{"formula": "LaRhSi2", "sg": "P2_1/m", "case": "Va_Si⁰ (6-fold site), 32-atom supercell, referenced to the pure elements", "xc": "PET-MAD-S 1.6 (machine-learned potential)", "formation energy [eV]": 1.63}
{"formula": "Rb5Au3O2", "sg": "Pbam", "expt.": "a = 7.364, b = 14.308, c = 5.679 Å (diffraction, on the paper's own axes)", "xc": "HSE", "lattice constant a [Å]": 7.457, "lattice constant b [Å]": 14.45, "lattice constant c [Å]": 5.748, "density [g/cm³]": 5.630, "mean distance to the nearest neighbour [Å]": 2.742, "shortest distance between two atoms [Å]": 2.012}
{"formula": "In2GaP2Sb", "sg": "I-4m2", "xc": "SCAN+rVV10", "calculated smallest direct gap [eV]": 0.166}
{"formula": "TiV5Pd2", "sg": "P-4m2", "case": "Mo_Ti, substitution level 1/4", "xc": "r2SCAN-L", "density of states within about 0.4 eV of the Fermi level [states/eV per atom]": 1.266}